According to SevenNet-l3i5 (machine-learned potential), CdHg4S5 in R3m (-2.4% biaxial strain in the (0001) plane) has a volume of 26.2 A^3/atom.
At the DFT-PBE level, cubic barium metatitanate shows a cell parameter a of 4.029 angstrom, a mass per unit volume of 5.919 g cm⁻³, a ⟨dNN⟩ of 2.182 angstrom, a smallest first-neighbour distance of titanium of 2.015 angstrom and a distance from titanium to the furthest atom in its first coordination sphere of 2.015 angstrom. Measurements on it find a = 4.012 Å (cubic perovskite, cubic phase, stable above 393 K) and a density of 6 g/cm³ (cubic perovskite, approximate).
At the rev-vdW-DF2 level, LiAlTe2 in R3m (remark: doubtful: the gap is so narrow that the bands may be inverted) shows a directional harmonic mean hole mass ⟨1/mh*⟩⁻¹ of 0.455 m0.
At the DFT-PBE level, Li3CsS2 in P-3m1 (biaxially strained by -2% in the (0001) plane) shows a directional harmonic mean hole mass ⟨1/mh*⟩⁻¹ of 2.507 m0.
At the PET-MAD-S 1.6 (machine-learned potential) level, TiZnCu2S4 in I-42m (remark: without LO-TO splitting) shows an ω_max(Γ) of 391 cm-1.
According to DFT-PBE, Ca2BiNbO6 in P4/mmm has an E_f of -2.13 eV per atom.
According to DFT-PBE, C2SiN4 in Cc (strained +0.75% in shear between [010] and [001]) has a ⟨dNN⟩ of 1.451 angstrom, a smallest first-neighbour distance of nitrogen of 1.302 angstrom and a distance from nitrogen to the furthest atom in its first coordination sphere of 1.574 angstrom.
At the DFT-PBEsol level, NaH2OCl in Cmcm (P = 4.5 GPa) shows a cell parameter a of 7.648 angstrom, a unit-cell parameter b of 7.786 angstrom, a c-axis lattice parameter of 7.991 angstrom, a mass per unit volume of 2.134 g cm⁻³, a ⟨dNN⟩ of 1.454 angstrom and a smallest first-neighbour distance of oxygen of 0.995 angstrom.
At the CHGNet 0.3.0 (machine-learned potential) level, Zr2BaSrO6 in P4/mmm (remark: without LO-TO splitting) shows an ω_max(Γ) of 722 cm-1.
According to DFT-PBEsol, magnesium silicon nitride in P3m1 has a Hill-averaged shear modulus GH of 82.42 GPa, a VRH-averaged elastic modulus E of 210.8 GPa, a single-crystal elastic constant C11 of 297.9 GPa, a single-crystal elastic constant C12 of 110.6 GPa and a single-crystal elastic constant C13 of 71.64 GPa. When MgSiN2 (Pna21) is measured, the shear modulus is 113 GPa (powder) and the Young's modulus is 281 GPa (ceramic).
At the DFT-PBE level, FeReB8 in C2/m shows a D(E) averaged from about 0.2 eV below to about 0.2 eV above EF of 0.240 states/eV per atom.
At the PBE+D3(BJ) level, Mo3TaSe8 in P-6m2 (biaxially strained by -1.6% in the (0001) plane) shows a cell parameter a of 3.264 angstrom, a c-axis lattice parameter of 25.50 angstrom, a mass per unit volume of 7.766 g cm⁻³, a ⟨dNN⟩ of 2.535 angstrom, a smallest first-neighbour distance of selenium of 2.525 angstrom and a distance from selenium to the furthest atom in its first coordination sphere of 2.565 angstrom.
According to DFT-PBEsol, GaIn2Sb3 in P3m1 has a D(E) averaged from about 0.2 eV below to about 0.2 eV above EF of 0.042 states/eV per atom, a Hill-averaged shear modulus GH of 22.75 GPa, a VRH-averaged elastic modulus E of 58.41 GPa, a single-crystal elastic constant C11 of 78.24 GPa, a single-crystal elastic constant C12 of 29.52 GPa and a single-crystal elastic constant C13 of 25.72 GPa.
At the DFT-PBE level, beta′-AgZn in Pm-3m (remark: without LO-TO splitting) shows an ω_max(Γ) of 145 cm-1.
According to revPBE, NbTaNa2O6 in Amm2 has a lowest zone-center optical phonon frequency (negative if imaginary) of 52.05 cm-1.
At the DFT-PBEsol level, CuNiCo in I4mm (-0.5% [110] uniaxial strain) shows a volume of 10.7 A^3/atom.
According to PBEsol+U, SnSiO4 in Cmmm has a calculated min. direct gap of 2.354 eV.
At the AM05 level, CoMo2 in Fm-3m (P = 8 GPa) shows a D(E) averaged from about 0.2 eV below to about 0.2 eV above EF of 1.219 states/eV per atom.
According to DFT (LDA), Zn7MgO8 in Pm has a directional harmonic mean hole mass ⟨1/mh*⟩⁻¹ of 0.553 m0.
At the DFT-PBEsol level, fluorite-type Ga2Pt in Fm-3m shows a mass per unit volume of 10.70 g cm⁻³, a ⟨dNN⟩ of 2.564 angstrom, a cell parameter a of 5.922 angstrom and a ⟨d⟩ from the Ga site to its 4 NNs of 2.564 angstrom. Experiment gives Ga2Pt (Fm-3m) a = 5.923 Å (cubic).
According to DFT-PBEsol, TaTiGeSi3 in C222 (biaxially strained by -3% in the (010) plane) has a D(E) averaged from about 0.4 eV below to about 0.4 eV above EF of 0.283 states/eV per atom, an E(ε) − E(0) of 42.51 meV per atom and a mean in-plane normal stress in the tension-positive convention of -16.60 GPa.
At the DFT-PBEsol level, tin(IV) oxide in P3121 shows a calculated min. direct gap of 1.735 eV. As measured, SnO2 (rutile, P42/mnm) has a band gap of 3.5 eV.
At the DFT-PBE level, Ti2CSn in P63/mmc (in the unit cell of Hf2CSn) shows a D(E) averaged from about 0.2 eV below to about 0.2 eV above EF of 0.674 states/eV per atom.
At the r2SCAN+D3(BJ) level, LiO8 in C2/m (+2% (001) biaxial strain, out-of-plane dimension fixed) shows a D(E) averaged from about 0.2 eV below to about 0.2 eV above EF of 0.398 states/eV per atom.
At the DFT-r2SCAN level, CrSc2YO6 in Cmc21 shows a net magnetic moment μ of 0.30 Bohr magnetons per atom.
At the DFT-r2SCAN level, InCu2ScO4 in C2/m (biaxially strained by +1% in the (010) plane) shows a cell parameter a of 11.77 angstrom, a unit-cell parameter b of 3.238 angstrom, a c-axis lattice parameter of 5.735 angstrom, a mass per unit volume of 5.403 g cm⁻³, a ⟨dNN⟩ of 1.922 angstrom and a smallest first-neighbour distance of indium of 2.180 angstrom.
At the PET-MAD-S 1.6 (machine-learned potential) level, B2NP in R3m (+2% biaxial strain in the (0001) plane) (remark: without LO-TO splitting) shows an ω_max(Γ) of 1006 cm-1.
At the DFT-r2SCAN level, a freestanding sheet of Sn2ZrS3Se3 shows a CBM effective mass of 0.39 m0.
At the PET-OMat-S (machine-learned potential) level, Pt3Cu6TaTi2 in Pmm2 shows a Hill-averaged shear modulus GH of 36.85 GPa, a VRH-averaged elastic modulus E of 102.8 GPa, a Hill-averaged Poisson ratio of 0.394, a speed of sound (longitudinal, polycrystalline) of 4.168 km s⁻¹, a shear sound speed (polycrystalline) of 1.741 km s⁻¹ and a θD from the mean sound velocity of 242.4 K.
At the MACE-MPA-0 (machine-learned potential) level, NaGe5 in P-421m (uniaxial ε_[110] = +2%, ε⊥ = 0) shows an E(ε) − E(0) of 2.648 meV per atom and a uniaxial normal stress (compression negative) of 1.912 GPa.
At the HSE06@PBE level, a freestanding sheet of In2SeS (remark: doubtful) shows a CBM depth below vacuum of 4.47 eV.
At the DFT-PBEsol level, AlTa3C2 in P63/mmc (biaxially strained by -0.75% in the (10-10) plane) shows a c-axis lattice parameter of 19.00 angstrom, a mass per unit volume of 12.71 g cm⁻³, a ⟨dNN⟩ of 2.282 angstrom, a smallest first-neighbour distance of aluminum of 2.822 angstrom, a distance from aluminum to the furthest atom in its first coordination sphere of 3.080 angstrom and an out-of-plane strain ε⊥ for the (10-10) orientation of 0.429 %. Experiment gives unstrained AlTa3C2 (P63/mmc) a = 3.09, c = 19.16 Å and a density of 12.2 g/cm³ (theoretical density from lattice parameters).